β-GaSe (space group P63/mmc), ultrathin sheet, 1 layer / PBE+D3(BJ)+SOC / calculated band gap Eg 2.1 eV [experiment: GaSe (P63/mmc): band gap 3.5 eV (film, doped, 1 layer, 77 K, scanning tunnelling spectroscopy)]
PbCd3Cs4Br12 (space group Im-3m) / r²SCAN / formation energy -1.6 eV atom⁻¹